BN (space group P63/mmc), +3.6% biaxial strain in the (0001) plane, other dimensions held by GW (G₀W₀@PBEsol) => calculated E_gap 4.80 eV [expt.: unstrained BN (hexagonal, P63/mmc): band gap = 6.4 eV (approximate)]
TiMo2C3 (space group No. 187), +4.5% (0001) biaxial strain by PBE => calculated E_gap 0.00 eV
InGaN2 (space group No. 156), -3% (11-20) biaxial strain by PBE0 => calculated E_gap 1.95 eV [expt.: In0.5Ga0.5N (alloy, wurtzite, P63mc): band gap = 1.75 eV (film, 295 K, optical absorption)]
lanthanum aluminium oxide (LaAlO3) (space group No. 74), +2.4% (001) biaxial strain by r2SCAN+D4 => calculated E_gap 4.22 eV [expt.: unstrained LaAlO3 (perovskite): band gap = 5.6 eV (d-state bandgap)]
Sr2HfSnO6 (space group No. 87), ε_[110] = -2%, uniaxial by r2SCAN => calculated E_gap 4.68 eV
In3Ga4As3Sb4 (space group No. 160) by PBE0 => calculated E_gap 0.00 eV
GaNO4 (space group No. 152) by LDA => calculated E_gap 4.04 eV
Hf4S7Se (space group R3m) by RPBE => calculated E_gap 0.48 eV
ZrGeSi2O8 (space group I-4), +0.75% biaxial strain in the (001) plane by PBEsol => calculated E_gap 2.27 eV
RbNaBeF4 (space group No. 173), in the KNaBeF4 lattice by HSE06@PBE => calculated E_gap 8.64 eV
Cr2NiZn (space group P4/mmm) by r2SCAN (remark: not the ground state) => calculated E_gap 0.00 eV
In2Al2S3Se (space group No. 6) by HSE06@PBE => calculated E_gap 2.09 eV
indium trifluoride (InF3) (space group No. 167) by PBEsol => calculated E_gap 3.88 eV [expt.: band gap = 8.2 eV]
Ba3ZrSn2O9 (space group P4/mmm), on the lattice of Ba3ZrTi2O9 by PBEsol => calculated E_gap 2.44 eV
MgZnO2 (space group No. 156), ε_[0001] = +0.8%, uniaxial by HSE06@PBE => calculated E_gap 3.44 eV [expt.: Mg0.5Zn0.5O (alloy): band gap = 4.5 eV (film)]
Mg2AuGe (space group No. 216) by PBE => calculated E_gap 0.00 eV
Sc5Al2P7 (space group No. 12), +1% (010) biaxial strain by PBEsol => calculated E_gap 0.00 eV
NaCl-type strontium monotelluride, ε_[001] = -1.2%, uniaxial by PBE => calculated E_gap 1.73 eV [expt.: unstrained SrTe (Fm-3m): smallest direct gap = 3.6 eV (optical spectroscopy)]
NbWO5 (space group Pmc21) by HSE06 => calculated E_gap 0.00 eV
HfTi2ZrN4 (space group P3m1), at 4.5 GPa by PBE => calculated E_gap 0.00 eV
MoWS4 (space group No. 187), -0.5% (0001) biaxial strain by HSE06 => calculated E_gap 1.35 eV [expt.: unstrained MoWS4 (alloy, P63/mmc): band gap = 1.4 eV (photoluminescence at ambient conditions)]
CaAl2ZrO6 (space group No. 123), in the SrAl2ZrO6 lattice by HSE06@PBE => calculated E_gap 3.63 eV
LaScAl2O6 (space group No. 14), in the LuScAl2O6 lattice by optB86b-vdW => calculated E_gap 3.50 eV
beta-Ge3N4 (space group P63/m), -2.25% uniaxial strain along [1-100], other dimensions held by HSE06@PBE => calculated E_gap 3.90 eV